Calculated properties

LDA run on Mg2AlSi in Amm2, at the lattice parameters of Mg2GaSi finished: density of states within about 0.2 eV of the Fermi energy = 0.253 states/eV per atom, mean magnitude of the group velocity on the Fermi surface = 8.070 10⁵ m/s
PBEsol+D3(BJ) run on TlGaPAs in R3m finished: density of states within about 0.2 eV of the Fermi energy = 0.038 states/eV per atom
r²SCAN run on Co4Al3Ge in P4/mmm finished: density of states within about 0.2 eV of the Fermi energy = 0.339 states/eV per atom, electron spin polarization in an energy window around E_F = 55.68 %, maximum spin magnetic moment on a single atom = 0.792 Bohr magnetons
GGA-PBEsol run on TiNbSi2 in Pmc21 finished: density of states within about 0.2 eV of the Fermi energy = 0.556 states/eV per atom, G_H = 105.4 GPa, polycrystalline Young's modulus (Hill) = 264.1 GPa, Poisson's ratio (Voigt–Reuss–Hill average) = 0.253, polycrystalline longitudinal sound velocity = 7.601 km/s, transverse elastic wave velocity in the polycrystal = 4.370 km/s
HSE12 run on CV2 in P-3m1, +2% uniaxial strain along [0001] finished: density of states within about 0.2 eV of the Fermi energy = 0.297 states/eV per atom, mean magnitude of the group velocity on the Fermi surface = 2.868 10⁵ m/s, E_strained − E_unstrained = 6.609 meV/atom, axial stress under uniaxial loading (tensile positive) = 9.590 GPa
r²SCAN+rVV10 run on cubic perovskite CaFeO3 finished: density of states within about 0.2 eV of the Fermi energy = 0.179 states/eV per atom, electron spin polarization in an energy window around E_F = -17.10 %, maximum spin magnetic moment on a single atom = 3.067 Bohr magnetons; vs experiment: CaFeO3 (Pnma): ordered moment = 3.5 μB (for Fe, the larger of two Fe moments, in a spiral model, at 15 K, by neutron diffraction, on a powder)
r²SCAN run on NiCu2Al in P4/mmm finished: density of states within about 0.2 eV of the Fermi energy = 0.434 states/eV per atom, mean magnitude of the group velocity on the Fermi surface = 5.742 10⁵ m/s, Drude ħω_p (rms average over x, y and z) = 6.586 eV, ab-plane unscreened plasma frequency = 7.044 eV, c-axis Drude plasma frequency = 5.559 eV, mean ρ_0 × λ over crystal directions = 7.716 10⁻¹⁶ Ω m²
LDA run on Ni5GaAs in P4/mmm finished: density of states within about 0.2 eV of the Fermi energy = 0.221 states/eV per atom